Calculated properties

Ge4SSe2Te in Pm / rVV10 / calculated widest band gap in the vicinity of the Fermi level 0.725 eV / calculated energy separation between the highest filled and lowest empty states 0.725 eV
rhombohedral graphite (C), substitutional nitrogen impurity, 1 in 32 / rev-vdW-DF2 / calculated widest band gap in the vicinity of the Fermi level 0.211 eV / calculated energy separation between the highest filled and lowest empty states 0.000 eV [measured: undoped C (diamond): band gap = 5.47 eV (near room temperature)]
CdTe3Zn2 in P3m1, no. 156, substitutional arsenic impurity at the tellurium site (next to 1 Cd and 3 Zn), 8.33% As / PBE (remark: doubtful) / calculated widest band gap in the vicinity of the Fermi level 0.757 eV
MoSSe3W in P3m1, no. 156, neutral selenium-site vacancy (site 1 of 3), 24-atom cell / HSEsol / calculated widest band gap in the vicinity of the Fermi level 0.422 eV / calculated energy separation between the highest filled and lowest empty states 0.422 eV
CdHg2Te5Zn2 in Cm, no. 8, neutral mercury-on-zinc antisite defect (site 2 of 2), 30-atom cell / PBE0 / calculated widest band gap in the vicinity of the Fermi level 1.931 eV / calculated energy separation between the highest filled and lowest empty states 1.931 eV
O5SbTa in Amm2, no. 38, neutral lithium in an interstitial position, 28-atom cell / mBJ / calculated widest band gap in the vicinity of the Fermi level 2.375 eV / calculated energy separation between the highest filled and lowest empty states 0.000 eV
ordered AlAs0.75Sb0.25 in Cm, no. 8, under +1.2% of biaxial strain in the (10-10) plane (on the ordered crystal's own axes) / PBEsol / calculated widest band gap in the vicinity of the Fermi level 0.430 eV / calculated energy separation between the highest filled and lowest empty states 0.430 eV
Mg5O6Zn in C2/m, no. 12, substitutional copper impurity at the magnesium site (site 2 of 3), 10% Cu / LDA / calculated widest band gap in the vicinity of the Fermi level 1.342 eV / calculated energy separation between the highest filled and lowest empty states 0.182 eV
MgO8W2Zn in P2, no. 3 / PBE0 / calculated widest band gap in the vicinity of the Fermi level 5.312 eV / calculated energy separation between the highest filled and lowest empty states 5.312 eV
O6Pb2TaY in Amm2, no. 38 / HSE06@PBE / calculated widest band gap in the vicinity of the Fermi level 3.812 eV / calculated energy separation between the highest filled and lowest empty states 3.812 eV
2H-CSi, substitutional boron impurity at the carbon site, 1 in 18 / PBEsol / calculated widest band gap in the vicinity of the Fermi level 1.804 eV / calculated energy separation between the highest filled and lowest empty states 0.000 eV [measured: undoped CSi (2H, P63mc): band gap = 3.3 eV]
CdO4SiZn in I212121, no. 24, neutral silicon-on-cadmium antisite defect, 28-atom cell / PBEsol / calculated widest band gap in the vicinity of the Fermi level 1.163 eV / calculated energy separation between the highest filled and lowest empty states 0.585 eV
CdZn3Te4 in Pm / LDA / calculated widest band gap in the vicinity of the Fermi level 1.056 eV / calculated energy separation between the highest filled and lowest empty states 1.056 eV
Mg2Zn2SSe3 in P3m1, P substituting for S, 1 in 4 / PBEsol (remark: doubtful: the moment doesn't fit the electron count, so bands are partly filled on this k-mesh) / calculated widest band gap in the vicinity of the Fermi level 1.571 eV / calculated energy separation between the highest filled and lowest empty states 0.000 eV
ordered Ga0.2Al0.8As in Cm, no. 8 / HSE06 / calculated widest band gap in the vicinity of the Fermi level 2.366 eV / calculated energy separation between the highest filled and lowest empty states 2.366 eV
Ge3SiO8 in Cmmm / PBEsol / calculated widest band gap in the vicinity of the Fermi level 2.100 eV / calculated energy separation between the highest filled and lowest empty states 2.100 eV
Rh2O3 in R-3c, P substituting for O, 16.7% P / LDA / calculated widest band gap in the vicinity of the Fermi level 0.249 eV / calculated energy separation between the highest filled and lowest empty states 0.000 eV [measured: undoped Rh2O3 (I, R-3c): band gap = 1.4 eV]
Si3Ge3N8 in Pm / HSE03 / calculated widest band gap in the vicinity of the Fermi level 4.627 eV / calculated energy separation between the highest filled and lowest empty states 4.627 eV
ordered CdS0.75Se0.25 in P-43m, no. 215, neutral sulfur-on-selenium antisite defect, 32-atom cell / HSE06@PBE / calculated widest band gap in the vicinity of the Fermi level 1.735 eV / calculated energy separation between the highest filled and lowest empty states 1.735 eV
GeMgN2 in P3m1, no. 156, substitutional antimony impurity at the germanium site, under +2% of biaxial strain in the (0001) plane (on the ordered crystal's own axes), 1 in 9 / PBEsol / calculated widest band gap in the vicinity of the Fermi level 0.221 eV / calculated energy separation between the highest filled and lowest empty states 0.000 eV [measured: GeMgN2 (Pna21): band gap = 4.28 eV (film, optical transmittance)]
GaAlO3, Sn substituting for Ga in a sheet, 1 in 7 / r2SCAN+rVV10 (remark: doubtful: the moment doesn't fit the electron count, so bands are partly filled on this k-mesh) / calculated widest band gap in the vicinity of the Fermi level 0.973 eV / calculated energy separation between the highest filled and lowest empty states 0.000 eV
AsSe3Tl3 in R3m, no. 160, neutral arsenic-site vacancy, 28-atom cell / PBE / calculated widest band gap in the vicinity of the Fermi level 0.672 eV / calculated energy separation between the highest filled and lowest empty states 0.000 eV [measured: undoped AsSe3Tl3 (R3m): band gap = 1.3 eV]
beta-N4Si3 / HSE06 / calculated widest band gap in the vicinity of the Fermi level 5.787 eV / calculated energy separation between the highest filled and lowest empty states 5.787 eV [measured: N4Si3 (amorphous): band gap = 5.0 eV (298 K)]
ordered Ge0.25Si0.75O2 in Cmmm, no. 65, neutral germanium-on-silicon antisite defect (site 1 of 2), 24-atom cell / PBE0@PBE / calculated widest band gap in the vicinity of the Fermi level 6.178 eV / calculated energy separation between the highest filled and lowest empty states 6.178 eV
kyanite (Al2O5Si), neutral oxygen-site vacancy (site 3 of 10), 32-atom cell / HSE06@PBE / calculated widest band gap in the vicinity of the Fermi level 5.340 eV / calculated energy separation between the highest filled and lowest empty states 5.340 eV [measured: undoped Al2O5Si (kyanite, P-1): band gap = 9.4 eV (300 K, normal-incidence specular reflectance)]
GeHfO8Ti2 in Pmmm, no. 47, neutral titanium-site vacancy (site 2 of 2), 36-atom cell / PBEsol (remark: doubtful: the moment doesn't fit the electron count, so bands are partly filled on this k-mesh) / calculated widest band gap in the vicinity of the Fermi level 1.799 eV / calculated energy separation between the highest filled and lowest empty states 0.000 eV
ordered In0.75Ga0.25Se in Cm, no. 8, neutral selenium-site vacancy (site 1 of 4), under +1% of biaxial strain in the (10-10) plane, 32-atom cell / HSE03 / calculated widest band gap in the vicinity of the Fermi level 0.699 eV / calculated energy separation between the highest filled and lowest empty states 0.699 eV
α-O8V2Zn3, substitutional lithium impurity at the zinc site (site 1 of 2), 1 in 6 / PBE+U (remark: doubtful: the moment doesn't fit the electron count, so bands are partly filled on this k-mesh) / calculated widest band gap in the vicinity of the Fermi level 2.993 eV / calculated energy separation between the highest filled and lowest empty states 0.000 eV [measured: undoped O8V2Zn3 (Cmce): band gap = 2.96 eV (powder, UV-vis absorption edge with integrating sphere)]
ordered InP0.5As0.5 in Pmn21, no. 31 / HSE06 / calculated widest band gap in the vicinity of the Fermi level 0.969 eV / calculated energy separation between the highest filled and lowest empty states 0.969 eV
InGaAl2O6 in Cm, Cd substituting for Al (6-fold site), 1 in 6 / PBE / calculated widest band gap in the vicinity of the Fermi level 2.203 eV / calculated energy separation between the highest filled and lowest empty states 0.000 eV
BaHfO2S in P4mm, no. 99, neutral hafnium-site vacancy, 30-atom cell / r²SCAN / calculated widest band gap in the vicinity of the Fermi level 3.557 eV / calculated energy separation between the highest filled and lowest empty states 0.000 eV
Cd2O7P2 in C2/m, no. 12 / HSE06@PBE / calculated widest band gap in the vicinity of the Fermi level 4.585 eV / calculated energy separation between the highest filled and lowest empty states 4.585 eV